DFT results

1. ZrTaTi2Si4 [Pmm2]: PET-MAD-S 1.6 (machine-learned potential) volume 15.9 Å³/atom
2. Ni4Cd3Ge3 [P2/m], at 20 GPa: PBEsol volume 13.6 Å³/atom
3. rhombohedral Mg3Pb5S7Se [R3m, No. 160], biaxial ε_∥ = -0.8%, (0001) plane: PBE0 theoretical smallest direct gap 1.802 eV
4. orthorhombic BaMnF4 [Cmc21, No. 36], magnetic ordering: ferromagnetic: r²SCAN magnetic moment 0.83 μB/atom
5. BiSb5Se2Te7, sheet: LDA (remark: doubtful) electron affinity 4.88 eV
6. monoclinic ZrSi2N4 [Pm, No. 6], -3.6% axial strain along [010] at fixed cross-section: PBE energy relative to the unstrained cell 18.53 meV/atom, uniaxial stress, positive in tension -13.78 GPa
7. trigonal Ga2AlP3 [P3m1, No. 156], biaxial ε_∥ = +1%, (11-20) plane: MACE-MPA-0 (machine-learned potential) energy relative to the unstrained cell 2.122 meV/atom, mean in-plane stress, positive in tension 1.622 GPa
8. monoclinic Mn3NiSb3As5 [Pm, No. 6]: PET-OMat-S (machine-learned potential) (remark: not the ground state) bulk modulus 117 GPa
9. α-GeTe [R3m], +1.5% biaxial strain in the (0001) plane: PBE lattice constant a 4.290 Å, lattice constant c 10.77 Å, density 5.814 g/cm³, mean distance to the nearest neighbour 2.873 Å, shortest distance from Te to its first shell of neighbours 2.873 Å, longest distance from Te to its first shell of neighbours 2.873 Å [experiment: unstrained GeTe (R3m): a = 4.173, c = 10.691 Å (300 K, diffraction), density 6.14 g/cm³]
10. trigonal Ga4Al2N5Sb [P3m1, No. 156]: PBEsol density of states within about 0.4 eV of the Fermi level 0.098 states/eV per atom
11. Cd4SbB3O10 [Cm], -2% biaxial strain in the (010) plane: PBE energy relative to the unstrained cell 5.368 meV/atom, mean in-plane stress, positive in tension -3.270 GPa
12. tetragonal Sr2TiNbO6 [P4/mmm, No. 123], +1.6% axial strain along [001] at fixed cross-section: MACE-MPA-0 (machine-learned potential) energy relative to the unstrained cell 3.075 meV/atom, uniaxial stress, positive in tension 4.593 GPa